Task: estimate the PET-OMat-S (machine-learned potential) result for V3Cu (Cmmm).
Answer: mean atomic volume 13.0 Å^3/atom

Q: What does PBEsol+SOC give for cubic perovskite TaRbO₃?
A: The mean atomic volume is 13.1 Å^3/atom.
Experiment gives TaRbO3 (C2/m) a volume of 16.53 Å³/atom (diffraction).